GaMgCsTe3 (Cmcm) by HSE06+D3 -> calculated least direct gap 1.33 eV, calculated band gap with spin-orbit coupling 1.02 eV, density 5.19 g/cm³, energy above competing phases 23 meV/atom
CsCl-type CaO by r²SCAN0 -> volume 12.1 Å³/atom [experiment: CaO (Fm-3m): volume = 13.92 Å³/atom (298 K, diffraction)]
TcLiO2F4 (P-421m) by r²SCAN+rVV10 -> density 3.80 g/cm³, energy above competing phases -30 meV/atom, cohesive energy 4.46 eV/atom
Ta2Ba2O7 (Cmcm) by r2SCAN -> shear modulus 67 GPa, Young's modulus 167 GPa
Sc2O2Se (P-3m1) by r2SCAN -> density 4.66 g/cm³, energy above competing phases 11 meV/atom, cohesive energy 6.47 eV/atom
Sn2RuSc3La2 (P4/mmm) by r2SCAN (remark: the magnetic order is undecided) -> largest atomic moment 0.24 μB, magnetisation 0.08 T, size of the spin polarisation at Fermi level 51 %, lead of parallel spins over the best other order 4 meV per magnetic atom
BiSn2Pt3Hf2Lu (P-4m2), (001)-oriented surface by r2SCAN (remark: may be polar) -> surface energy 1.30 J/m2
Y2Zr2O7 (Ama2) by HSE06 -> calculated band gap 5.28 eV
Nb20Cs4S41 (P3m1) by r²SCAN+rVV10 -> volume 23.2 Å³/atom
BaZn3(NH2)3ClF4 (P1) by HSE06 -> calculated band gap 5.01 eV
Cs3SeS4 (P1) by r²SCAN+rVV10 -> shear modulus 7 GPa, Young's modulus 18 GPa
AlScB2O6 (C2/c) by r2SCAN -> bulk modulus 233 GPa